Compound	Symmetry	Case	Method	Remark	Result	expt.
ScSbO4	Cmmm, #65	-	mBJ	doubtful: the differences between the cells may be largely numerical noise or rounding	electron effective mass m* 0.43 m₀	-
Al3PAs2	I-4m2, #119	-	DFT (r2SCAN)	-	formation enthalpy -0.67 eV per atom	-
SrHfRu4Si4	C2/m, #12	+1.6% biaxial strain in the (010) plane	DFT (PBEsol)	-	length of lattice vector a 10.47 Å; lattice constant b 4.067 Å; lattice parameter c 8.425 Å; crystal density 7.913 g/cc; mean nearest-neighbour distance 2.483 Å; minimum first-shell distance around Hf 3.075 Å	-
PtPdGeSi	Pmn21, #31	-1% uniaxial strain along [001]	DFT (PBE)	-	electronic density of states near the Fermi level (within about 0.2 eV) 0.242 states/eV per atom; E_strained − E_unstrained 0.685 meV atom⁻¹; stress along the uniaxial loading direction (positive for tension) -1.369 GPa	-
Bi2Te3 (bismuth telluride)	-	nanosheet	SCAN	-	formation enthalpy -0.13 eV per atom	-
Hf2CoNi3Si4	C222, #21	-2% uniaxial strain along [100]	DFT (PBEsol)	-	length of lattice vector a 5.125 Å; lattice constant b 9.716 Å; lattice parameter c 5.239 Å; crystal density 8.967 g/cc; mean nearest-neighbour distance 2.346 Å; minimum first-shell distance around Co 2.229 Å	-
SnGe3Te4	Cm, #8	-0.5% biaxial strain in the (001) plane	PET-OMat-S (machine-learned potential)	-	V/N 29.5 A^3/atom	-
Ge3SeTe2	C2/m, #12	at 1 GPa	HSE03	-	theoretical smallest direct gap 0.364 eV	-
zincblende indium phosphide	-	+1% biaxial strain in the (001) plane	PBE+D4	-	V/N 25.8 A^3/atom	unstrained InP (F-43m): volume 25.03 Å³/atom (diffraction)
WTaS4	P-6m2, #187	-	rev-vdW-DF2	-	formation enthalpy -1.07 eV per atom	-
Fe5Ni	R-3m	-	DFT (PBE)	-	V/N 13.8 A^3/atom	-
LuAl2GaO6	R3, #146	-	DFT (r2SCAN)	-	electron effective mass m* 0.38 m₀	-
TaNbN2	P-6m2	+3.6% uniaxial strain along [1-100]	DFT (PBE)	-	mean transverse strain ε_trans -0.685 %	-
B-tantalum pentoxide	-	at 4 GPa	PET-OMat-S (machine-learned potential)	-	V/N 12.0 A^3/atom	Ta2O5 (Pmmm) at ambient pressure: volume 12.73 Å³/atom (diffraction)
CuAlO2 (copper aluminum oxide)	P4mm, #99	-	DFT (PBE)	doubtful	minimum optical phonon frequency ω_min at the Γ point (imaginary modes negative) -317.3 cm⁻¹	-
In4Ga2P3Sb3	P3m1, #156	-	PET-OMAD-S (machine-learned potential)	-	formation enthalpy -0.13 eV per atom	-
IrCu2	P-3m1, #164	-1.5% biaxial strain in the (0001) plane	DFT (PBE)	without LO-TO splitting	highest-frequency Γ mode without LO–TO splitting 237 cm⁻¹	-
PbInO3	Pm-3m, #221	-	DFT (PBEsol)	-	formation enthalpy -0.95 eV per atom	-
W3NbC4	P4/mmm, #123	-	MACE-MPA-0 (machine-learned potential)	-	minimum optical phonon frequency ω_min at the Γ point (imaginary modes negative) -92.45 cm⁻¹	-
CuBr-IV	P4/nmm	+1.5% biaxial strain in the (001) plane	PET-OMat-S+D3(BJ) (machine-learned potential)	-	E_strained − E_unstrained 1.507 meV atom⁻¹; mean in-plane stress (negative in compression) 0.746 GPa	-
Co2OS	R3m, #160	-	DFT (PBE)	-	magnetic moment per atom 0.00 μB/atom	-
MoWN2	P-3m1, #164	-	PW91	doubtful: it includes the strain energy of another functional's geometry	relative energy taking the P-6m2 atomic ordering with 12% unlike-species pairs as zero 0.187 meV atom⁻¹	-
B2 RhFe	-	-	DFT (PBEsol)	-	elastic Debye temperature θD 417.5 K	-
half-Heusler TiNiSb	-	-	DFT (LDA)	-	V/N 16.3 A^3/atom	volume 16.92 Å³/atom (diffraction)